DFT results

Within GGA-PBE, orthorhombic K<sub>4</sub>NiAs<sub>2</sub> (potassium nickel arsenide) in Cmcm is found to have a formation energy from the elements of -0.29 eV/atom.
InAlO3 in R3m (-3% biaxial strain in the (11-20) plane, other dimensions held) was studied in AM05 (remark: doubtful), where its harmonic mean of the directional hole effective masses equals 1.570 mₑ.
rhombohedral Mg-La-Ni compound Mg<sub>2</sub>LaNi<sub>9</sub> in R-3m ((0001) biaxial strain, ε = -1%) was studied in PET-OMat-S (machine-learned potential), where its mean atomic volume equals 13.5 A^3/atom.
Within GGA-PBE, cubic Cu-Zr compound CuZr in Pm-3m ((111) biaxial strain, ε = +3%) is found to have a mean atomic volume of 18.1 A^3/atom.
trigonal ordered GeS<sub>1.75</sub>Se<sub>0.25</sub> in P3m1 ((0001)-plane biaxial strain: +3%, cell clamped out of plane) was studied in PBE+D3, where its strain energy equals 18.53 meV atom⁻¹ and its mean biaxial stress (tension positive) equals 4.644 GPa.
Within GGA-PBEsol, hexagonal Co<sub>2</sub>PI in P-6m2 (pressure: 10 GPa) is found to have an electronic DOS in a window of about ±0.2 eV centered on the Fermi energy of 0.711 states/eV per atom and a mean magnitude of the group velocity on the Fermi surface of 3.244 10⁵ m/s.
tetragonal Sr<sub>2</sub>PbTi<sub>3</sub>O<sub>9</sub> (strontium lead titanium oxide) in P4/mmm ((001) biaxial strain, ε = -0.5%) was studied in GGA-PBE, where its mean atomic volume equals 12.3 A^3/atom.
Within SevenNet-0 (machine-learned potential), trigonal Cu<sub>2</sub>ZnSiO<sub>4</sub> in P-3m1 is found to have a mean atomic volume of 10.9 A^3/atom.
In experiments on unstrained LiZnNbO4 (P4322), the volume is 11.09 Å³/atom (diffraction). Within SevenNet-0 (machine-learned potential), LiZnNbO4 in P4122 (+1% biaxial strain in the (100) plane) is found to have a mean atomic volume of 11.7 A^3/atom.
Within GGA-PBE, rhombohedral ZrWN<sub>2</sub> (zirconium tungsten nitride) in R-3m is found to have a formation energy from the elements of -0.80 eV/atom.
When CuInO2 (R-3m) is measured, the volume is 13.60 Å³/atom (diffraction). Within PBE+D3(BJ), trigonal CuInO<sub>2</sub> (copper indium oxide) in P3m1 is found to have a mean atomic volume of 14.1 A^3/atom.
CsCrP2Se7 in C2 (at 0.5 GPa) was studied in GGA-PBE, where its magnetization M equals 0.27 μB/atom.
Sc3InN4 in Cmmm was studied in GGA-PBE, where its energy per atom referenced to the P2/m atomic arrangement equals 1.517 meV atom⁻¹.
hexagonal Li-Al compound LiAl<sub>3</sub> in P6<sub>3</sub>/mmc (using the LiZn<sub>3</sub> cell parameters) was studied in rSCAN (remark: doubtful), where its electronic DOS in a window of about ±0.2 eV centered on the Fermi energy equals 0.322 states/eV per atom.
Within MACE-MPA-0 (machine-learned potential), Ga2AlN2Sb in P3m1 is found to have a mean atomic volume of 16.6 A^3/atom.
Within GLLB-SC, trigonal YGa<sub>2</sub>Al<sub>3</sub>N<sub>6</sub> (yttrium gallium aluminum nitride) in P3m1 ((11-20) biaxial strain, ε = +2%) is found to have a theoretical energy gap of 3.41 eV.
Within PET-OMat-S (machine-learned potential), rhombohedral Fe-Co-Ni compound FeCo<sub>3</sub>Ni in R3m is found to have a frequency of the lowest Γ-point optical mode (negative values denote imaginary frequencies) of 75.47 1/cm.
Within SevenNet-l3i5+D3(BJ) (machine-learned potential), tetragonal Ba<sub>2</sub>AlTaO<sub>6</sub> (barium aluminum tantalate) in P4/mmm is found to have an incompressibility of 157 GPa.
Experiment gives GeO2 (P42/mnm) a volume of 9.21 Å³/atom (diffraction). Within GGA-PBE, orthorhombic GeO<sub>2</sub> (germanium(IV) oxide) in C222<sub>1</sub> is found to have a mean atomic volume of 17.0 A^3/atom.
Experiment gives KTaO3 (Pm-3m) a volume of 12.69 Å³/atom (298 K, diffraction). Within DFT-LDA, cubic potassium metatantalate is found to have a mean atomic volume of 12.4 A^3/atom.
spinel cadmium aluminum sulfide was studied in GGA-PBEsol, where its formation energy from the elements equals -1.02 eV/atom.
GeSiN2O in P21 (-0.75% biaxial strain in the (010) plane) was studied in GGA-PBEsol, where its mean atomic volume equals 12.7 A^3/atom.
Within PET-OMAD-S (machine-learned potential), hexagonal Ir-Ag-Ga compound IrAgGa<sub>6</sub> in P-6m2 (pressure: 2 GPa) is found to have a mean atomic volume of 16.7 A^3/atom.
A sheet of Sn<sub>2</sub>VSe<sub>6</sub> (tin vanadium selenide) (in-plane strain: +0.75%, biaxial) was studied in GGA-PBE, where its electronic DOS in a window of about ±0.2 eV centered on the Fermi energy equals 0.490 states/eV per atom, its spin polarisation in the vicinity of the Fermi level equals 52.47 %, its largest single-site spin moment (m<sub>max</sub>) equals 1.048 μ_B, its strain energy equals 0.777 meV atom⁻¹ and its mean in-plane stress (σ<sub>xx</sub> + σ<sub>yy</sub>)/2 (negative in compression) equals 0.486 N/m.
GaIn3PSb2As in Pm was studied in DFT-LDA (remark: doubtful: it includes the strain energy of another functional's geometry), where its formation energy from the elements equals -0.13 eV/atom.
Within r2SCAN meta-GGA, anti-ThCr2Si2-type La<sub>2</sub>BiO<sub>2</sub> is found to have a mean atomic volume of 23.6 A^3/atom.
Within r2SCAN meta-GGA, cubic Au-Cu-Sn compound Au<sub>2</sub>CuSn in F-43m (pressure: 1.5 GPa) is found to have an electronic DOS in a window of about ±0.2 eV centered on the Fermi energy of 0.232 states/eV per atom and a mean magnitude of the group velocity on the Fermi surface of 10.82 10⁵ m/s.
monoclinic ordered Sn<sub>0.25</sub>Ge<sub>0.75</sub>S in C2/m was studied in GGA-PBEsol, where its mean atomic volume equals 20.2 A^3/atom.
tetragonal Li<sub>2</sub>PdH<sub>2</sub> (lithium palladium hydride) in I4/mmm was studied in GGA-PBEsol, where its length of lattice vector a equals 3.055 Å, its c lattice constant equals 10.23 Å, its D<sub>calc</sub> equals 4.255 g/cc and its avg. NN distance r<sub>NN</sub> equals 1.781 Å.
Within GGA-PBEsol, orthorhombic Mn-Co-Pd compound MnCoPd<sub>2</sub> in Pmmm is found to have an electronic DOS in a window of about ±0.4 eV centered on the Fermi energy of 1.050 states/eV per atom and a largest single-site spin moment (m<sub>max</sub>) of 3.553 μ_B.
orthorhombic Ni-Cu-Sn compound Ni<sub>3</sub>Cu<sub>3</sub>Sn<sub>2</sub> in Pmm2 was studied in GGA-PBE, where its mean atomic volume equals 13.7 A^3/atom.
Within PET-OMAD-S+D3(BJ) (machine-learned potential), cubic Li<sub>2</sub>NaAs (lithium sodium arsenide) in Fm-3m is found to have a formation energy from the elements of -0.68 eV/atom.